DFT results

Formula  Space group  System  measured  Theory  Remark  Result
TiMo2  Fmmm  uniaxial [010] strain of -1%  -  PBE  -  volume 15.9 Å³ per atom
ZrSc5N6  C2/m  lattice parameters set to ZrTi5N6 values  -  PBE  -  average nearest-neighbor distance ⟨dNN⟩ 2.154 Å; mean distance d_avg of the 6 nearest atoms from the Sc site 2.158 Å
cubic STO  -  uniaxial [110] strain of -0.8%  -  LDA  -  strain energy 0.719 meV/atom; uniaxial stress (+ tensile, − compressive) -2.514 GPa
Ti2SSe3  P3m1  -  -  PET-OMAD-S (machine-learned potential)  doubtful: it includes the strain energy of another functional's geometry  ΔEf -1.20 eV per atom
diamond-cubic Ge  Fd-3m  -  Vickers hardness 780 kgf/mm², or 7.65 GPa (diamond), longitudinal speed of sound 5.41 km/s, transverse speed of sound 3.207 km/s (cubic, 0 K), Debye temperature 378 K (diamond cubic, calorimetric, from low-temperature heat capacity)  PBE  -  empirically predicted hardness HV 6.733 GPa; aggregate compressional wave velocity VP 4.854 km/s; transverse acoustic velocity vT in polycrystalline form 2.971 km/s; elastic-constant Debye temperature TD 339.1 K
InGaSe2  P-3m1  +2.4% biaxial strain in the (0001) plane  -  PBE+D3(BJ)  -  lattice constant a 3.987 Å; c lattice constant 16.15 Å; crystal density 5.117 g/cm^3; average nearest-neighbor distance ⟨dNN⟩ 2.592 Å; minimum first-shell coordination distance d_min of Ga 2.546 Å; longest Ga bond length in the first coordination shell 2.629 Å
zinc-blende SiGe  F-43m  -  -  PBEsol  -  εs 15.1
Ba2Ta2O7  Imma  -  -  HSE06@PBE  -  calculated band gap 4.80 eV
MgZnS2  P4/mmm  -  -  HSE06  -  calculated direct gap Eg,dir 1.932 eV
KBaVO3  Cmce  -  -  PBE+U  -  volume 18.9 Å³ per atom
ZrTiSi2  Pmn21  -  -  PW91  -  density of states within about 0.2 eV of the Fermi energy 0.302 states/eV per atom
Sr3AsCl3  Pm-3m  -  -  PBEsol  -  volume 31.1 Å³ per atom
Pb2SSe  R-3m  uniaxial [0001] strain of +3%  -  MACE-MPA-0 (machine-learned potential)  -  strain energy 3.269 meV/atom; uniaxial stress (+ tensile, − compressive) 1.258 GPa
wurtzite MgTe  P63mc  -  volume 33.00 Å³/atom (diffraction)  MACE-MPA-0+D3(BJ) (machine-learned potential)  -  volume 33.0 Å³ per atom
PtTe  R-3m  -  -  PW91  -  density of states within about 0.2 eV of the Fermi energy 0.481 states/eV per atom; average band velocity magnitude at EF 8.263 10⁵ m/s
Sn2S3Se  Pmc2_1  uniaxial [010] strain of +1%  -  r2SCAN+rVV10  -  calculated band gap 0.90 eV